Computed values

Compound, Space group, Case, Functional, Remark, Result, observed
C38H22, P21/c, pressurized to 2 GPa, DD-r2SCANH, -, calculated minimum direct band gap 2.276 eV, -
C8H6N2O2S4, P-1, -, BEEF-vdW, -, average volume per atom 14 Å^3/atom, "volume = 12.81 Å³/atom (298 K, diffraction)"
CaCuBi, P63mc, -, PBEsol, -, lowest optical-branch frequency at the BZ center (negative for an imaginary mode) 70.87 1/cm, -
tetrataenite (FeNi), -, -1.2% strain applied along the [001] axis, PBEsol+DMFT, -, max. long-lived d moment (PM state) 2.078 Bohr magnetons; largest equal-time local magnetic moment of any d shell 2.498 Bohr magnetons, -
thortveitite-type In2Ge2O7, C2/m, +4.5% shear strain between [001] and [010], r2SCAN+D3(BJ), -, effective mass of electrons 0.26 m_e, -
Ru2Sb3, R-3c, -, MACE-MPA-0 (machine-learned potential), without LO-TO splitting, ω_max(Γ) 196 1/cm, -
CrFeIr2, Pmmm, biaxially strained by +3% in the (001) plane, HSE06, "doubtful: the run may have ended in a false, metastable or unconverged electronic or spin state", largest on-site spin moment 3.497 Bohr magnetons, -
WMo7, Fm-3m, -, HSE06, -, average volume per atom 16 Å^3/atom, -